Computed values

HfSSe (P21/m), uniaxially strained by +0.8% along [001] by LDA → average volume per atom 22 Å³ per atom
PbTi2HfO6 (R32) by SevenNet-0 (machine-learned potential) → average volume per atom 12 Å³ per atom
CoNi2Si6 (P-3m1) by SevenNet-l3i5 (machine-learned potential) → average volume per atom 13 Å³ per atom
Li4HfCO6 (C2), at 16 GPa by AM05 → average volume per atom 9 Å³ per atom
SnO2 (tin dioxide) (P6222) by PBEsol → average volume per atom 23 Å³ per atom [measured: SnO2 (P42/mnm): volume 11.91 Å³/atom (diffraction)]
LuAuGe (P63mc), uniaxially strained by -1% along [0001] by PBEsol → average volume per atom 19 Å³ per atom [measured: unstrained LuAuGe (P63mc): volume 19.68 Å³/atom (diffraction)]
Ti5Al2C3 (R-3m), +0.5% equibiaxial strain in (10-10) by PET-MAD-S 1.6 (machine-learned potential) → average volume per atom 13 Å³ per atom
antiperovskite ZnCNi3, +2% equibiaxial strain in (001) by MACE-MPA-0 (machine-learned potential) → average volume per atom 11 Å³ per atom
LaB6 (Pm-3m), -1.5% uniaxial strain along [001] by PET-OMat-S (machine-learned potential) → average volume per atom 10 Å³ per atom [measured: unstrained LaB6 (Pm-3m): volume 10.26 Å³/atom (diffraction)]
ordered AlAs0.25Sb0.75 (I-42m), -1.2% equibiaxial strain in (001) by SCAN → average volume per atom 27 Å³ per atom
Sr2HfTiO6 (P4/mmm), under an applied pressure of 12 GPa by PET-OMat-S (machine-learned potential) → average volume per atom 12 Å³ per atom
zinc-blende HfC (F-43m) by PET-OMat-S (machine-learned potential) → average volume per atom 16 Å³ per atom
MnPdCoCu5 (Pmm2) by PET-OMat-S (machine-learned potential) → average volume per atom 12 Å³ per atom
LaAsP2 (C2/m), -1.5% biaxial strain in the (010) plane by PET-OMat-S (machine-learned potential) → average volume per atom 21 Å³ per atom
W3GeSi5 (Cm) by r2SCAN → average volume per atom 14 Å³ per atom
BaCd2Sb2 (P-3m1) by PBE → average volume per atom 34 Å³ per atom
Sn4SeSTe2 (P4/mmm) by PBEsol → average volume per atom 28 Å³ per atom
RhCo4 (R-3m), uniaxially strained by +0.5% along [0001] by PBEsol → average volume per atom 11 Å³ per atom
CoNiCu2 (P3m1), -2% equibiaxial strain in (0001) by PET-OMat-S (machine-learned potential) → average volume per atom 11 Å³ per atom
Fe3Co2Pt (P-3m1) by PET-OMat-S (machine-learned potential) → average volume per atom 12 Å³ per atom
IrSn2 (Fm-3m) by PBE → average volume per atom 22 Å³ per atom [measured: volume 21.22 Å³/atom (diffraction)]
ordered In0.5Ga0.5S (I222) by MACE-MPA-0 (machine-learned potential) → average volume per atom 24 Å³ per atom
NaLaRu2O6 (P4/mmm) by MACE-MPA-0 (machine-learned potential) → average volume per atom 12 Å³ per atom
tetragonal rutile vanadium dioxide by PET-OMat-S (machine-learned potential) → average volume per atom 10 Å³ per atom [measured: volume 9.77 Å³/atom (diffraction)]
CuAu-I ordered In0.5Ga0.5As by PBE+D3(BJ) → average volume per atom 26 Å³ per atom
MoOBr (F-43m) by PBE (remark: not the ground state) → average volume per atom 23 Å³ per atom
CoNi7Al8 (Pmmm) by MACE-MPA-0 (machine-learned potential) → average volume per atom 12 Å³ per atom
ordered In0.75Ga0.25 (Cmmm), -1.5% equibiaxial strain in (100) by PET-OMat-S (machine-learned potential) → average volume per atom 25 Å³ per atom
ZnGa2Se4 (zinc gallium selenide) (Ama2) by PBE+D3(BJ) → average volume per atom 24 Å³ per atom
La2FeAlO6 (R-3) by CHGNet 0.3.0 (machine-learned potential) → average volume per atom 12 Å³ per atom
La2Si2O7 (lanthanum disilicate) (P21/m) by r2SCAN+D3(BJ) → average volume per atom 15 Å³ per atom [measured: La2Si2O7 (P-1): volume 13.17 Å³/atom (diffraction)]
cubic barium titanate, +2.4% equibiaxial strain in (110) by rigid-ion Morse (force field) → average volume per atom 13 Å³ per atom [measured: unstrained BaTiO3 (Pm-3m): volume 13.14 Å³/atom (298 K, diffraction)]